r²SCAN+rVV10 run on monoclinic C4H2N5NaO (space group P21/c) finished: elastic constant (C11) = 22.6 GPa, elastic constant (C12) = 12.9 GPa, elastic constant (C13) = 10.3 GPa, elastic constant (C22) = 32.3 GPa, elastic constant (C23) = 12.8 GPa, elastic constant (C33) = 67.8 GPa
r2SCAN run on tetragonal GaMnNi2 (space group I4/mmm) finished: formation energy = -0.39 eV/atom; vs experimental value: GaMnNi2 (Fm-3m): formation enthalpy -119.2 kJ/mol (298 K, direct reaction calorimetry)
r2SCAN run on rhombohedral Ga2Zn3 (space group R-3m) finished: reflectance (450 nm) = 91 %, reflectance (550 nm) = 91 %, reflectance (633 nm) = 90 %, reflectance (650 nm) = 90 %
r2SCAN run on orthorhombic Ga3GeNb12 (space group Pmmm) finished: mean Bader charge (Nb) = 0.32 e, mean Bader charge (Ga) = -0.89 e, mean Bader charge (Ge) = -1.17 e
r2SCAN run on Ca5Ge5Si2 (space group C2/m) finished: colour CIELAB (L*) = 75, colour CIELAB (a*) = 0.00, colour CIELAB (b*) = 0.00, colour CIELAB (C*) = 0.00
r²SCAN+U run on orthorhombic GdO5Ti2 (space group Pbam) finished: hole mass (along c) = 1.9 m_e
r2SCAN run on Sr2AgZn (space group Fm-3m) finished: interband ε2 (3 eV) = 7.1, interband ε2 (5 eV) = 4.3
r2SCAN run on orthorhombic B4TiV (space group Immm) finished: width of hyperbolic range = 0.00 eV, mean interband ε2 from 800 to 2500 nm = 28
r²SCAN+rVV10 shifted to the HSE06 gap run on monoclinic S4SiSn2 (space group P21/c) finished: refractive index at 589 nm (along b) = 2.83, refractive index at 589 nm (nearly perpendicular to the ab plane) = 2.91, refractive index at 589 nm (at 5° from a) = 3.04
r2SCAN run on PbPaF6 (space group Fm-3m) finished: formation energy = -3.49 eV/atom
HSE06 run on monoclinic KLiPbS2 (space group C2/m) finished: calculated least direct gap = 2.57 eV, calculated band gap with spin-orbit coupling = 2.38 eV, calculated least direct gap with spin-orbit coupling = 2.43 eV
r2SCAN run on tetragonal Ag3Pd4Sn (space group I4/mmm) finished: electrons per atom (filled shells, Pd 4d) = 9.5, band centre from the Fermi level (filled shells, Pd 4d) = -2.67 eV, electrons per atom (filled shells, Ag 4d) = 9.8, band centre from the Fermi level (filled shells, Ag 4d) = -4.51 eV, electrons per atom (filled shells, Sn 5s) = 1.4, band centre from the Fermi level (filled shells, Sn 5s) = -8.13 eV